Computed values

We ran HSE06@PBE on BiGeSb$_3$Te$_7$ (P3m1) (remark: doubtful: the step to a band edge, which was taken from another method's bands, may not hold here) and found that its calculated band gap is 0.4 eV.
We ran PBEsol on AlC$_2$InTi$_6$ (P4/mmm) and found that its elastic constant C33 is 337.8 GPa and its elastic constant C44 is 91.70 GPa.
We ran MACE-MPA-0 (machine-learned potential) on MgO$_2$Zn (R$\bar{3}$m) ((0001)-plane biaxial strain: +1.6%) and found that its energy relative to the unstrained cell is 5.142 meV/atom and its mean in-plane stress, positive in tension is 5.067 GPa.
When AsMnO$_4$Rb (Pnma) is calculated with r2SCAN, the largest spin moment on one atom is 4.490 μB.
We ran r2SCAN on AuGeSc (F$\bar{4}$3m) and found that its volume is 20 Å³ per atom. In the lab, AuGeSc (P63mc) shows a volume of 18.34 Å³/atom (diffraction).
We ran PBE on a sheet of Sb2Br2ClI3 and found that its mean distance to the nearest neighbour is 2.853 Å, its height between the outermost atoms is 3.742 Å, its lattice constant a is 7.418 Å, its lattice constant b is 12.72 Å and its mean distance from the Sb site to its 6 nearest neighbours is 2.928 Å.
We ran PET-OMAD-S (machine-learned potential) on GeS$_4$Se$_4$Sn$_2$Zr (C2) and found that its bulk modulus is 15 GPa.
We ran HSEsol on LaO$_3$Y (P3m1) and found that its calculated smallest direct gap is 5.895 eV.
We ran vdW-DF-cx on alpha-quartz O$_2$Si and found that its volume is 12 Å³ per atom. In experiments on it, the volume is 12.62 Å³/atom (diffraction).
When Ge3Si3N8 (R-3m) is calculated with RPBE, the electron effective mass is 0.33 electron masses.
We ran PBEsol on NaAg2 (Fd-3m) and found that its lowest optical phonon at the zone centre (negative if imaginary) is 64.61 cm⁻¹.
When SrSnO3 (Imma) (at 2.5 GPa) is calculated with GLLB-SC, the calculated band gap is 4.1 eV. Measurements on SrSnO3 (Pnma) at ambient pressure find a band gap of 4.0 eV (approximate value).
We ran PBE on ZrSi6C7 (I-4m2) and found that its density is 3.614 g/cm³, its mean distance to the nearest neighbour is 1.925 Å, its lattice constant a is 3.157 Å, its lattice constant c is 31.69 Å and its mean distance from the Zr site to its 4 nearest neighbours is 2.146 Å.
We ran LDA on Ge$_5$N$_8$Si (Pm) ((001)-plane biaxial strain: +0.5%) and found that its electron effective mass is 0.30 electron masses.
When SnZr$_3$ (Fm$\bar{3}$m) is calculated with PBEsol, the lattice constant a is 6.991 Å, the density is 7.628 g/cm³, the mean distance to the nearest neighbour is 3.027 Å, the shortest distance from Sn to its first shell of neighbours is 3.027 Å and the longest distance from Sn to its first shell of neighbours is 3.027 Å.
When Ruddlesden–Popper La$_2$Li$_2$O$_{10}$Ti$_3$ (at 12 GPa) is calculated with PBEsol, the lattice constant a is 3.808 Å, the lattice constant c is 24.18 Å, the density is 5.639 g/cm³, the mean distance to the nearest neighbour is 1.939 Å, the shortest distance from Li to its first shell of neighbours is 1.927 Å and the longest distance from Li to its first shell of neighbours is 1.927 Å. Experiment gives La2Li2O10Ti3 (I4/mmm) at ambient pressure a = 3.83, c = 26.56 Å (powder X-ray diffraction).
We ran PBE on Ge$_4$SiSn (P3m1) and found that its bulk modulus is 57 GPa.
When γ-F$_2$Sn is calculated with PBE, the formation energy is -2.3 eV per atom. Experimentally, F2Sn (C2/c) has a formation enthalpy of -648.5 kJ/mol (298.15 K).
We ran r2SCAN+D3(BJ) on Se (P3$_1$21) (remark: doubtful: it relaxed to a cell whose proportions differ from the given one's by over 8%) and found that its calculated smallest direct gap is 1.271 eV. In the lab, it shows a smallest direct gap of 1.95 eV (at an unstated temperature).
We ran SevenNet-0+D3(BJ) (machine-learned potential) on Ga$_3$In$_2$N$_5$ (R3m) ((0001)-plane biaxial strain: -3.6%) and found that its energy relative to the unstrained cell is 35.08 meV/atom and its mean in-plane stress, positive in tension is -12.51 GPa.
When InY2AlN4 (P-4m2) (-1% uniaxial strain along [100]) is calculated with PBE, the energy relative to the unstrained cell is 0.458 meV/atom and the uniaxial stress, positive in tension is -0.961 GPa.
When GeSi9 (I-4) is calculated with PET-OMat-S (machine-learned potential), the shear modulus (Hill average) is 59.11 GPa, the Young's modulus (Hill average) is 143.8 GPa, the elastic constant C11 is 153.7 GPa, the elastic constant C12 is 44.85 GPa, the elastic constant C13 is 54.68 GPa and the elastic constant C33 is 144.5 GPa.
When Sr2Hg4CdIn (R-3m) (+1.6% uniaxial strain along [1-100]) is calculated with PBEsol, the mean transverse strain is -0.573 %.
When Ge$_2$Sn (P6/mmm) is calculated with PBEsol, the formation energy is 0.2 eV per atom.